Computed values

## TaNb5 (space group F-43m)
HISS results
density of states within about 0.4 eV of the Fermi level: 0.733 states/eV per atom
shear modulus (Hill average): 52.76 GPa
Young's modulus (Hill average): 145.5 GPa
highest zone-centre vibration of the computed cell: 345.6 cm⁻¹
energy of mixing from Nb and Ta in the Fd-3m structure: -28.08 meV/atom
Poisson's ratio (Hill average): 0.379

## Sr2Ag3ZnAl4 (space group C222), substitutional Mg impurity at the Ag site (4-fold site), 1/9 substitution
HSE06 results
density of states within about 0.4 eV of the Fermi level: 0.392 states/eV per atom

## Sc3MnAl3Si2 (space group P31m)
r2SCAN results
remark: not the ground state
density of states within about 0.4 eV of the Fermi level: 0.475 states/eV per atom
spin polarisation near the Fermi level: -34.49 %
largest spin moment on one atom: 2.661 μB

## hP12-WB2 (space group P63/mmc), Co substituting for W, 1 in 16
r2SCAN results
density of states within about 0.4 eV of the Fermi level: 0.279 states/eV per atom

## RuPtNi2Al4 (space group P4mm), neutral Pt vacancy, 32-atom simulation cell
vdW-DF-cx results
density of states within about 0.4 eV of the Fermi level: 0.406 states/eV per atom

## MnPd4Zn3 (space group Pmmm)
PBEsol results
density of states within about 0.4 eV of the Fermi level: 0.280 states/eV per atom
spin polarisation near the Fermi level: -20.55 %
shear modulus (Hill average): 61.43 GPa
Young's modulus (Hill average): 163.9 GPa
largest spin moment on one atom: 3.955 μB
Poisson's ratio (Hill average): 0.334

## CaCuPtGe2 (space group I-4m2), neutral Pt on the Ge site, 25-atom simulation cell
mBEEF results
density of states within about 0.4 eV of the Fermi level: 0.417 states/eV per atom

## Ca4Ni (space group R-3m), Cu substituting for Ni, 1 in 7
r2SCAN results
density of states within about 0.4 eV of the Fermi level: 0.708 states/eV per atom

## CrPd6Ga (space group P4/mmm), substitutional Co impurity at the Pd site (next to 4 Cr and 8 Pd), 1/24 substitution
HSE06 results
density of states within about 0.4 eV of the Fermi level: 0.460 states/eV per atom

## Ta3W13 (space group Amm2), neutral interstitial C, 32-atom simulation cell
HSE06 results
density of states within about 0.4 eV of the Fermi level: 0.298 states/eV per atom

## SrAuF4 (space group I4/mcm), substitutional Cl impurity at the F site, 1/16 substitution
PBEsol results
density of states within about 0.4 eV of the Fermi level: 0.438 states/eV per atom

## HfSnS2Te2 (space group Cm)
HSE06 results
density of states within about 0.4 eV of the Fermi level: 0.202 states/eV per atom

## Mg3Pt3Zn2 (space group P63/mcm), Al substituting for Zn, 1 in 8
r2SCAN+SOC results
density of states within about 0.4 eV of the Fermi level: 0.359 states/eV per atom

## SrLaRu2Si2 (space group P4mm), neutral Ru-on-La antisite, 24-atom cell
PBEsol results
density of states within about 0.4 eV of the Fermi level: 0.720 states/eV per atom

## NaCl-type InSe, substitutional Sc impurity at the In site, 12.5% Sc-doped
HSE06 results
remark: doubtful: the k-mesh, or the interpolation on it, may be too coarse
density of states within about 0.4 eV of the Fermi level: 0.344 states/eV per atom

## Ir2Al3 (space group P-3m1), neutral Ir vacancy, 45-atom simulation cell
SCAN+rVV10 results
density of states within about 0.4 eV of the Fermi level: 0.451 states/eV per atom

## NiAu2 (space group I4/mmm), substitutional Pd impurity at the Au site, 1/18 substitution
r2SCAN+rVV10 results
remark: doubtful
density of states within about 0.4 eV of the Fermi level: 0.816 states/eV per atom
spin polarisation near the Fermi level: -21.89 %
net spin moment of the cell: 2.836 μB
largest spin moment on one atom: 0.814 μB

## Ni2AuInSb (space group P3m1), Bi substituting for Sb, 1 in 6
r2SCAN+SOC results
density of states within about 0.4 eV of the Fermi level: 0.426 states/eV per atom

## TiFe4Zn (space group F-43m), neutral Ti on the Fe site, 24-atom simulation cell
r2SCAN results
remark: doubtful
density of states within about 0.4 eV of the Fermi level: 0.749 states/eV per atom
spin polarisation near the Fermi level: -40.30 %
net spin moment of the cell: 25.64 μB
largest spin moment on one atom: 2.458 μB

## Mo4GaSe8 (space group I-4m2), substitutional Te impurity at the Se site (3-fold site), 1/16 substitution
PBEsol results
remark: doubtful: the cells may differ in a second way, such as a distortion that only some of them made, so their differences needn't come from the stated change
density of states within about 0.4 eV of the Fermi level: 0.455 states/eV per atom
spin polarisation near the Fermi level: -8.08 %
net spin moment of the cell: 1.609 μB
largest spin moment on one atom: 0.166 μB

## CaPdPtGe2 (space group I-4m2), substitutional Ni impurity at the Pd site, 1/5 substitution
HSEsol results
density of states within about 0.4 eV of the Fermi level: 0.388 states/eV per atom

## Y4Zn3Ga (space group R-3m)
r2SCAN+rVV10 results
density of states within about 0.4 eV of the Fermi level: 0.703 states/eV per atom

## Au5Ag6In3 (space group P3m1), Sn substituting for In (site 3 of 3), 11.1% Sn
HSE06 results
density of states within about 0.4 eV of the Fermi level: 0.249 states/eV per atom

## Sr2Au4AlSn3 (space group P-4m2)
BEEF-vdW results
density of states within about 0.4 eV of the Fermi level: 0.397 states/eV per atom

## ordered La4As2.5P0.5 (space group I-4), substitutional Sb impurity at the As site (site 2 of 2), 10% Sb-doped
HSE06 results
density of states within about 0.4 eV of the Fermi level: 0.689 states/eV per atom

## Sr2IrAuIn4 (space group Amm2)
PBEsol results
density of states within about 0.4 eV of the Fermi level: 0.471 states/eV per atom

## Zr5Te4 (space group I4/m)
PBEsol results
density of states within about 0.4 eV of the Fermi level: 0.647 states/eV per atom

## Ca2Rh3P (space group R-3m), neutral P vacancy, 24-atom simulation cell
PBEsol results
density of states within about 0.4 eV of the Fermi level: 0.527 states/eV per atom

## Y8Si3Te4Se (space group R-3m), neutral C interstitial, 32-atom cell
rMS-RPBEl results
density of states within about 0.4 eV of the Fermi level: 0.280 states/eV per atom

## FeB (space group Cmcm)
r2SCAN results
density of states within about 0.4 eV of the Fermi level: 0.457 states/eV per atom
spin polarisation near the Fermi level: -47.50 %
largest spin moment on one atom: 2.046 μB
observed: FeB (Pnma): ordered moment 1.1 μB (for Fe, 4 K, magnetisation)

## NiCu6Zn (space group P4/mmm)
AM05 results
density of states within about 0.4 eV of the Fermi level: 0.367 states/eV per atom

## ordered Hf0.5Zr0.5Ir3 (space group P4/mmm), substitutional vanadium impurity at the Zr site, 1/4 substitution
HSE06 results
density of states within about 0.4 eV of the Fermi level: 0.474 states/eV per atom